Calculated properties

Formula  Space group  Method  Result  measured
silver thallium telluride AgTlTe  Pnma, no. 62  r²SCAN  lattice constant a 8.796 Å; lattice constant b 4.910 Å; lattice constant c 7.917 Å; density 8.545 g/cm³; mean distance to the nearest neighbour 2.998 Å; shortest distance from Ag to another atom 2.812 Å  a = 8.775, b = 4.867, c = 7.763 Å (diffraction, on the paper's own axes)
intermetallic TiRhCuGa  F-43m, no. 216  PBEsol  bulk modulus 182 GPa  -